Computed values

MACE-MPA-0 (machine-learned potential) run on HfSnS₄ in Cm finished: atomic volume = 26 Å3/atom
PET-OMAD-S (machine-learned potential) run on Ge₄SSeTe₂ in C2/m finished: atomic volume = 23 Å3/atom
DFT (PBE) run on NaAlSi in P4/nmm, -1% biaxial strain in the (110) plane finished: atomic volume = 21 Å3/atom [measured: unstrained NaAlSi (P4/nmm): volume 21.03 Å³/atom (diffraction)]
PET-OMat-S (machine-learned potential) run on LaRu2BiO6 in R32 finished: atomic volume = 12 Å3/atom
SevenNet-0 (machine-learned potential) run on ZrSi₃O₈ in Pm finished: atomic volume = 14 Å3/atom
MACE-MPA-0 (machine-learned potential) run on AgZn₂InSe₄ in Cm finished: atomic volume = 26 Å3/atom
Stillinger-Weber (force field) run on Hg₃Zn₃SSe₅ in P3m1 finished: atomic volume = 25 Å3/atom
r2SCAN+D3(BJ) run on In₃P₂Sb in P3m1 finished: atomic volume = 28 Å3/atom
MACE-MPA-0 (machine-learned potential) run on TiSnSe4 in Imma finished: atomic volume = 26 Å3/atom
DFT (PBE) run on Sn2Pb3Si3 in R3m finished: atomic volume = 30 Å3/atom
DFT-LDA run on Sn2WTeS8 in Pmm2 (remark: doubtful: the cells may differ in a second way, such as a distortion that only some of them made, so their differences needn't come from the stated change) finished: atomic volume = 22 Å3/atom
DFT (PBEsol) run on NiAl₂ in P-3m1 finished: atomic volume = 14 Å3/atom
r2SCAN meta-GGA run on MgCdGa2Al2O8 in Imm2 finished: atomic volume = 10 Å3/atom
r2SCAN+D3(BJ) run on Se in Pmma, +1.5% biaxial strain in the (001) plane finished: atomic volume = 24 Å3/atom [measured: unstrained Se (P21/c): volume 30.28 Å³/atom (diffraction)]
DFT (PBEsol) run on K2TaNbO6 in Pm finished: atomic volume = 13 Å3/atom
DFT (PBEsol) run on W3Ta3PtAg in Pmmm, -1.5% biaxial strain in the (001) plane finished: atomic volume = 16 Å3/atom
PET-MAD-S 1.6 (machine-learned potential) run on LuYAl2O6 in R32, +1% biaxial strain in the (10-10) plane (remark: doubtful: the cells may differ in a second way, such as a distortion that only some of them made, so their differences needn't come from the stated change) finished: atomic volume = 10 Å3/atom
DFT (PBEsol) run on ZrPdTe₂S₂ in P2/m finished: atomic volume = 22 Å3/atom
DFT-LDA run on HfZrO₄ in I-4m2 finished: atomic volume = 14 Å3/atom
DFT (PBE) run on HfPbO₄ in Cmmm finished: atomic volume = 14 Å3/atom
DFT (PBE) run on In₆PAs₄Sb in R3, +0.5% uniaxial strain along [1-100] finished: atomic volume = 30 Å3/atom
DFT (PBE) run on MnFeNi in Cm finished: atomic volume = 11 Å3/atom
r2SCAN meta-GGA run on MoTaNbC3 in P3m1 finished: atomic volume = 11 Å3/atom
DFT-LDA run on TiO2 in P42/nmc, at 7.5 GPa finished: atomic volume = 9 Å3/atom [measured: TiO2 (P42/mnm) at ambient pressure: volume 10.39 Å³/atom (diffraction)]